Simulation summary

| compound | space group | functional | remark | result | measured |
|---|---|---|---|---|---|
| MnSbO3 | R3m | DFT (PBEsol) | - | lattice constant a 5.545 Å; lattice constant c 7.042 Å; density 5.970 g/cm³; mean distance to the nearest neighbour 1.969 Å; shortest distance from Sb to its first shell of neighbours 2.075 Å; longest distance from Sb to its first shell of neighbours 2.075 Å | - |
| perovskite lanthanum lutetium oxide | - | SCAN | doubtful: the cell isn't fully relaxed | calculated smallest direct gap 4.761 eV | optical gap 5.6 eV (at an unstated temperature, on a single crystal) |